First-principles data

Compound & Symmetry & System & experimental value & Method & Computed E$_g$ [eV] \\
\hline
(110) tetragonal Nb$_2$Ti$_2$ZrN$_5$ surface & I4mm & 8.7 Å film & - & HSEsol & 0.0 \\
(010) orthorhombic SnAu$_2$SrSe$_4$ surface & I222 & 11.8 Å film & - & HSE06 & 1.9 \\
RuMnNbTi & - & (110) slab, about 9 Å thick & - & HSE06 & 0.0 \\
CsVS2 & C2/c & - & - & r2SCAN & 0.4 \\
(110) monoclinic CoRh$_2$Se$_6$ surface & C2/m & 10.7 Å film & - & HSE06 & 0.0 \\
(010) monoclinic Ti$_3$Se$_4$ surface & C2/m & 6.9 Å film & bulk Ti3Se4 (C2/m): band gap 0 eV (metallic, no gap) & HSE06 & 0.0 \\
Sr2SCl2 & C2/m & - & - & HSE06+D3(BJ) & 4.8 \\
Sr2Ag3AlSn4 & P-4m2 & - & - & PBEsol & 0.0 \\
trigonal CrKS$_2$ & P$\bar{3}$m1 & - & - & HSE06 & 2.2 \\
tetragonal SnNi$_2$BaSb & P4/nmm & - & - & r2SCAN & 0.0 \\
NiMoTiHf & - & (110) slab, about 9 Å thick & - & HSE06 & 0.0 \\
tetragonal ordered GaP$_{0.2}$As$_{0.8}$ & I$\bar{4}$m2 & - & GaP0.2As0.8 (alloy, F-43m): band gap 1.67 eV (polycrystal, 1e+17 carriers per cm³, 300 K, direct, electroreflectance) & r2SCAN & 1.2 \\